First-principles data

With r²SCAN, we obtain for CeCu2Ge2 (I4/mmm) a colour CIELAB (L*) of 76, a colour CIELAB (a*) of 1, a colour CIELAB (b*) of 2 and a colour CIELAB (C*) of 2. With r2SCAN+rVV10, we obtain for C8H8N2S (P-1) a mean Bader charge (C) of 0.20 e, a mean Bader charge (H) of 0.08 e, a mean Bader charge (N) of -1.28 e and a mean Bader charge (S) of 0.33 e. With r2SCAN+rVV10, we obtain for C6H2BrF3 (Pc) a mean Bader charge (C) of 0.29 e, a mean Bader charge (H) of 0.13 e, a mean Bader charge (Br) of 0.02 e and a mean Bader charge (F) of -0.69 e. With HSE, we obtain for C28H32N2Si2 (P-1) a calculated least direct gap of 3.23 eV and a calculated band gap with spin-orbit coupling of 3.14 eV. With r²SCAN, we obtain for Au2Al2Sn (I4/mmm) a states at the Fermi level of 0.38 per eV per atom. With r²SCAN, we obtain for Nb7Fe3B8 (P6/mmm) (remark: metallic, and in good metals electrons carry most of the heat) a bulk over shear modulus of 1.41, a longitudinal sound speed of 8.13 km/s, a transverse sound speed of 4.91 km/s, a mean sound speed of 5.43 km/s, a Debye temperature of 726 K and a minimum lattice thermal conductivity of 2.0 W/(m K). Experiment gives it a Debye temperature of 688 K (hexagonal Nb7Fe3B8 type, ceramic, calorimetric, relaxation calorimetry). With r²SCAN, we obtain for Sc2NiZn3 (R-3m) a unscreened plasma energy of free electrons of 4.72 eV, a least unscreened plasma energy over polarisations of 4.55 eV, a lowest plasmon of 13.54 eV, a plasmonic quality −ε1/ε2 at 633 nm of 0.27, a sunlight absorbed by an opaque piece of 39 % and a daylight through a 10 nm film of 27 %. Calculations on HfTiAl2 (P4/mmm) with r²SCAN yield a reflectance (450 nm) of 47 %, a reflectance (550 nm) of 48 %, a reflectance (633 nm) of 52 % and a reflectance (650 nm) of 52 %. With r2SCAN+rVV10, we obtain for Y3BiP2 (P-3m1) a resistivity times mean free path along worst axis of 89.1 ×10⁻¹⁶ Ω m². Calculations on Mn2AuC (P63/mmc) with r²SCAN yield an interband ε2 (0.5 eV) of 65, an interband ε2 (0.75 eV) of 59, an interband ε2 (1 eV) of 65, an interband ε2 (1.25 eV) of 47, an interband ε2 (1.5 eV) of 33 and an interband ε2 (2 eV) of 21. Calculations on Mg2Zr3Au3 (P63/mcm) with r²SCAN yield a mean Bader charge (Mg) of 1.56 e, a mean Bader charge (Zr) of 1.42 e and a mean Bader charge (Au) of -2.46 e. With r²SCAN, we obtain for La4YC10 (Fmmm) a volume of 16.5 Å³ per atom. Calculations on ScRh2B3 (Cmcm) with r²SCAN yield a formation energy of -0.70 eV per atom. With r²SCAN, we obtain for Hf3Zr3Sn2 (Pmmm) a calculated band gap of 0.00 eV. With r²SCAN, we obtain for SrIr2SnSb (P4/nmm) a states at the Fermi level of 0.57 per eV per atom. Calculations on Ba2Pd3 (Cmce) with r²SCAN yield a colour CIELAB (L*) of 72, a colour CIELAB (a*) of -1, a colour CIELAB (b*) of -2 and a colour CIELAB (C*) of 2. Calculations on La4RuPt (C2/c) with r²SCAN yield a resistivity times mean free path along worst axis of 35.3 ×10⁻¹⁶ Ω m². With r2SCAN+rVV10, we obtain for LaBiS (I4/mmm) a quadrupole coupling size (Bi) of 903 MHz, a highest NQR line (Bi) of 150 MHz, a field gradient Vzz (S) of -3.47 ×10²¹ V/m², a field gradient's asymmetry (S) of 0.00, a quadrupole coupling size (S) of 5.83 MHz and a highest NQR line (S) of 2.91 MHz. Calculations on Ca4InBi (P4/mmm) with r²SCAN yield a colour CIELAB (L*) of 68, a colour CIELAB (a*) of -3, a colour CIELAB (b*) of 2 and a colour CIELAB (C*) of 4. Calculations on Ti3Ta3N (Fd-3m) with r²SCAN yield a shear modulus of 51.8 GPa, a Young's modulus of 141 GPa, a Poisson ratio of 0.36, a density of 10.6 g/cm³, a hydrostatic bulk modulus of 171 GPa and a universal anisotropy index of 0.04. Calculations on Ga2TeSeS (Cc) with r2SCAN+rVV10 yield a mean Bader charge (Ga) of 1.01 e, a mean Bader charge (Te) of -0.40 e, a mean Bader charge (Se) of -0.71 e and a mean Bader charge (S) of -0.90 e. With r2SCAN+U, we obtain for ZnMnGe2O6 (C2/c) a largest spin moment within a sphere of 4.25 μB. Calculations on Cr5Ir (Cmmm) with r²SCAN yield a volume of 13.4 Å³ per atom. Calculations on C12H12ErNaO12 (C2221) with HSE (remark: 4f levels left out) yield a calculated least direct gap of 3.76 eV.